Computed values

* C₃H₇KN₈O₄ (space group No. 2): r2SCAN+rVV10 V/N 10.1 A^3/atom
* BaV2O5(SeO3) (space group Pnma): r2SCAN meta-GGA V/N 14.2 A^3/atom; vs lab value: volume 14.02 Å³/atom (296 K, diffraction)
* Cu1 S32 Ti16 (space group No. 160): r2SCAN meta-GGA V/N 19.5 A^3/atom
* Ir4 Mg1 Nb3 (space group No. 123): r2SCAN meta-GGA V/N 15.7 A^3/atom
* 2H-LiNbSe₂: r2SCAN meta-GGA V/N 18.2 A^3/atom
* Ba2 Co2 Ge2 N1 (space group No. 2): r2SCAN meta-GGA V/N 21.5 A^3/atom
* La3YSn2 (space group Ibam): r2SCAN meta-GGA V/N 33.5 A^3/atom
* Co1 Pt2 Rh6 (space group No. 12): r2SCAN meta-GGA V/N 13.9 A^3/atom
* K3Cr(AsO4)2 (space group P-3m1): r2SCAN+U V/N 14.2 A^3/atom
* MnRu3Ir12 (space group P4/mmm): r2SCAN meta-GGA V/N 14.0 A^3/atom
* Bi2 In1 Sn1 (space group No. 123): r2SCAN+rVV10 V/N 28.6 A^3/atom
* Al2 Cr1 Ir2 Pd1 Ti2 (space group No. 115): r2SCAN meta-GGA V/N 14.2 A^3/atom